DFT results

Compound	Symmetry	System	Functional	Remark	Result	measured
Sn7Ge5	Cm	-	PET-OMAD-S (machine-learned potential)	-	volume 23 Å^3/atom	-
C₁₇H₁₀FN₃O₂	No. 2	at 1.5 GPa	HSE06+D3(BJ)	-	volume 9 Å^3/atom	C17H10FN3O2 (P-1) at ambient pressure: volume = 10.26 Å³/atom (293 K, diffraction)
NaNCO	No. 160	at 8 GPa	CHGNet 0.3.0 (machine-learned potential)	-	volume 12 Å^3/atom	NaNCO (R3m) at ambient pressure: volume = 13.93 Å³/atom (diffraction)
Ag3In2Sn2	I4mm	+1% biaxial strain in the (001) plane	PET-OMat-S (machine-learned potential)	-	volume 23 Å^3/atom	-
WMo2Ru3	P-6m2	-	WC	-	calculated bandgap energy 0.0 eV	-
Gd₃Co₂Zn	No. 123	-	PBEsol	doubtful	electronic density of states near the Fermi level (within about 0.2 eV) 0.710 states/eV per atom; spin polarization near the Fermi level 2.75 %; G_Hill 32.68 GPa; aggregate Young's modulus Y (VRH) 85.94 GPa; stiffness matrix element C11 133.7 GPa; stiffness matrix element C12 50.49 GPa	-
ThBi	R-3m	+1% uniaxial strain along [0001]	OFR2	-	volume 30 Å^3/atom	-
CsKMgPb	Ama2	-	r2SCAN-L	-	ΔEf -0.2 eV atom⁻¹	-
CdZr₃N	No. 63	-	PBEsol	-	compression modulus 132 GPa	-
CmS₂	No. 11	-	PBEsol	-	net magnetization 0.0 μ_B/atom	-
HfPd₈	No. 139	-	PBEsol	-	compression modulus 201 GPa	-
In₂AlGaSe₆	No. 160	+1.5% uniaxial strain along [11-20]	r2SCAN+D3(BJ)	-	directional harmonic mean hole mass ⟨1/mh*⟩⁻¹ 0.711 m0; elastic strain energy 1.423 meV/atom; axial stress under uniaxial loading (tensile positive) 1.210 GPa	-
MnFeZrGe₂	No. 119	at 3 GPa	SevenNet-l3i5 (machine-learned potential)	-	volume 15 Å^3/atom	-
Ta₄Os₂NiPdSn₄	No. 82	+1.5% biaxial strain in the (001) plane	r2SCAN	-	volume 20 Å^3/atom	-
Zn₂GaAl	No. 12	-1.2% biaxial strain in the (001) plane	PBEsol	-	elastic strain energy 2.479 meV/atom; mean in-plane stress (negative in compression) -2.106 GPa	-
CdPb₄S₅	No. 139	-	PBEsol	-	ΔEf -0.5 eV atom⁻¹	-
Ba2YZrO6	C2/m	at 15 GPa	r2SCAN	-	volume 14 Å^3/atom	-
LiH₃NBr	No. 4	-	rSCAN	doubtful	directional harmonic mean hole mass ⟨1/mh*⟩⁻¹ 1.844 m0	-
W2VSe6	Cm	-	r2SCAN+D3(BJ)	-	cell parameter a 12.88 Å; unit-cell edge length b 3.308 Å; c-axis length 9.965 Å; ρ_calc 8.151 g/cm3; mean nearest-neighbour (NN) spacing 2.500 Å; β angle of the conventional unit cell 121.1 °	-
Rb₂TlBr₃	No. 71	-	HSE06	-	calculated smallest direct gap 4.619 eV	-
C26H18Se2	P-1	at 0.5 GPa	r2SCAN	doubtful	directional harmonic mean hole mass ⟨1/mh*⟩⁻¹ 3.288 m0	-
W₂Mo₂P₅As₃	No. 8	-	r2SCAN	-	shortest As–neighbor distance in the first coordination shell 2.261 Å; d_max from As to its first coordination shell 2.613 Å	-
HfAlNbN₃	No. 164	P-3m1 order with 0% unlike pairs	PBEsol	-	ΔEf -1.4 eV atom⁻¹	-
KBrCl₆	No. 12	-	r2SCAN	doubtful	directional harmonic mean hole mass ⟨1/mh*⟩⁻¹ 1.501 m0	-
YbAsO₄	No. 141	+1.5% uniaxial strain along [001]	PBEsol	-	volume 13 Å^3/atom	unstrained YbAsO4 (I41/amd): volume = 12.64 Å³/atom (293 K, diffraction)
α-V₃S	-	-	r2SCAN+D3(BJ)-ATM	-	volume 12 Å^3/atom	volume = 12.86 Å³/atom (diffraction)
cubic Hf3N4	I-43d	+2.4% uniaxial strain along [111], other dimensions held	PBEsol	-	directional harmonic mean hole mass ⟨1/mh*⟩⁻¹ 0.528 m0; elastic strain energy 7.487 meV/atom; axial stress under uniaxial loading (tensile positive) 8.920 GPa	-
TlAu₂BiCl₆	No. 148	-	r2SCAN	-	directional harmonic mean hole mass ⟨1/mh*⟩⁻¹ 1.781 m0	-
Mn2Fe5Al	I4/mmm	-	optB88-vdW	-	electronic density of states near the Fermi level (within about 0.2 eV) 1.162 states/eV per atom; spin polarization near the Fermi level 54.50 %; highest spin moment of any atom 2.385 μ_B	-
ZrNbCAs	P3m1	-	PBEsol	-	volume 15 Å^3/atom	-
Ga2TeS	P-3m1	-	HSE06+D3	-	volume 26 Å^3/atom	-
MgGeF₆	No. 163	-	r2SCAN	-	ΔEf -3.1 eV atom⁻¹	-